Computed values

Compound; Symmetry; measured; Theory; ΔHf [eV atom⁻¹]
Cu3AsS4; I-42m; Cu3AsS4 (Pmn21): formation enthalpy -172.2 kJ/mol (powder, 298 K, EMF); HSEsol; -0.33